DFT results

According to HSE06, the (010) facet of BiGePt$_{2}$ (space group Pbcm) (d$_{slab}$ = 10.9 Å) has an average DOS within approximately ±0.2 eV of the Fermi level of 0.401 states/eV per atom. According to r²SCAN, the (100) surface of MnPtCu2 (space group I4/mmm) (5.5 Å film) has a net spin moment of 1.18 μB per atom. According to r²SCAN, a neutral Ni-on-Hf antisite in Hf2PdNi3Al2 (space group P-4m2) (32-atom cell) has an average DOS within approximately ±0.4 eV of the Fermi level of 0.604 states/eV per atom. At the HSE06 level, tetragonal indium monotelluride (space group I4/mcm) shows a calculated widest band gap in the vicinity of the Fermi level of 0.364 eV and a calculated HOMO-LUMO energy gap ΔE$_{HL}$ of 0.364 eV. Experimentally, it has a band gap of 0.4 eV (tetragonal TlSe-type, 77 K, scanning tunnelling spectroscopy). According to r²SCAN, a neutral Ga-on-Al antisite (next to 4 As) in Al$_{2}$As$_{6}$Ga$_{5}$Sb (space group Cm) (42 atoms per supercell, pure elements as reference) has a defect formation enthalpy ΔH$_{f}$ of 0.35 eV. At the mBEEF level, a neutral Sn vacancy defect in K$_{2}$NbO$_{6}$Sn (space group Fm$\bar{3}$m) (simulation box of 40 atoms) shows an average DOS within approximately ±0.4 eV of the Fermi level of 0.329 states/eV per atom. At the HSE06 level, cobalt(III) chloride (space group R$\bar{3}$) shows a calculated bandgap of 3.38 eV. At the r2SCAN+D3(BJ) level, S$_{7}$SeTaW$_{3}$ (space group Cm) shows a cell length a of 25.36 Å, a b lattice parameter of 3.225 Å and a cell length c of 5.588 Å. At the r²SCAN level, the (100) facet of AgAlHg$_{2}$S$_{4}$ (space group I$\bar{4}$2m) (d$_{slab}$ = 5.8 Å) shows a calculated E$_{g}$ (direct) of 2.492 eV. At the HISS level, a 2D sheet of GeSSe (space group Pmm2) (3-layer slab) shows a calculated E$_{g}$ (direct) of 1.080 eV. According to optB88-vdW, Cr$_{5}$MgSe$_{5}$Te$_{3}$ (space group Cm) (remark: doubtful: the average over energy may be far from the value at the Fermi level itself, and can even change the other way) has an average DOS within approximately ±0.4 eV of the Fermi level of 0.226 states/eV per atom. According to LDA, a neutral La vacancy defect (next to 4 Ge and 2 I) in Ge$_{3}$I$_{5}$La$_{6}$ (space group P$\bar{1}$) (28 atoms per supercell, pure elements as reference) (remark: doubtful: it includes the strain energy of another functional's geometry) has a defect formation enthalpy ΔH$_{f}$ of 4.87 eV.